First-principles data

[PBEsol] CsRbZn2P2 (P-3m1): min. optical phonon freq. at Γ (imag. as negative) = 47.80 1/cm
[PBEsol] AlSb (F-43m), +1.5% shear strain between [110] and [001]: min. optical phonon freq. at Γ (imag. as negative) = 310.9 1/cm
[rVV10] TiHfS2Se2 (P-3m1), at 6 GPa: min. optical phonon freq. at Γ (imag. as negative) = 42.99 1/cm
[r²SCAN] Ba2O5RbTa (Immm): min. optical phonon freq. at Γ (imag. as negative) = 57.12 1/cm, mean high-frequency relative permittivity = 3.858, directionally averaged long-wavelength refractive index = 1.964
[r²SCAN] Ca2Ge (Fm-3m): min. optical phonon freq. at Γ (imag. as negative) = 164.4 1/cm, isotropic average of the lattice thermal conductivity tensor at 300 K = 6.475 W m-1 K-1, Tr(κ_L)/3 at 300 K with zero isotopic mass variance = 6.734 W m-1 K-1
[PBEsol] Ge2Ti2VZr (P-4m2), -1% biaxial strain in the (001) plane: min. optical phonon freq. at Γ (imag. as negative) = 110.7 1/cm
[PBEsol] B2V (R-3m), on the lattice of CrB2: min. optical phonon freq. at Γ (imag. as negative) = 325.5 1/cm
[r²SCAN] RbSrCaO6I (R3), at 10 GPa: min. optical phonon freq. at Γ (imag. as negative) = 105.5 1/cm, mean high-frequency relative permittivity = 3.168, directionally averaged long-wavelength refractive index = 1.780, Δn (n_e − n_o) = -0.005
[PET-OMat-S (machine-learned potential)] rock-salt AsIn, +1% biaxial strain in the (001) plane: min. optical phonon freq. at Γ (imag. as negative) = 77.14 1/cm
[r²SCAN] HgTe5Zn4 (R3m), +1.5% uniaxial strain along [1-100]: min. optical phonon freq. at Γ (imag. as negative) = 20.85 1/cm
[r²SCAN] Hg4MgSeTe4 (Imm2): min. optical phonon freq. at Γ (imag. as negative) = 12.01 1/cm
[r²SCAN] SSe2TeZn4 (I-42m), -1% uniaxial strain along [001]: min. optical phonon freq. at Γ (imag. as negative) = 70.56 1/cm, mean high-frequency relative permittivity = 6.587, directionally averaged long-wavelength refractive index = 2.566
[r²SCAN] Ag5Sn (R32), +2.4% biaxial strain in the (10-10) plane: min. optical phonon freq. at Γ (imag. as negative) = 50.11 1/cm
[HSE06] AgNaO2 (C2/c): min. optical phonon freq. at Γ (imag. as negative) = 116.7 1/cm
[r²SCAN+D3(BJ)] LaO3Sc (P-6m2): min. optical phonon freq. at Γ (imag. as negative) = 109.3 1/cm, mean high-frequency relative permittivity = 3.679, directionally averaged long-wavelength refractive index = 1.918; vs measured: LaO3Sc (Pnma): refractive index = 2.11 (film, ellipsometry at 400 nm)
[SevenNet-l3i5+D3(BJ) (machine-learned potential)] As5Ga4In2P (Pmm2): min. optical phonon freq. at Γ (imag. as negative) = 47.44 1/cm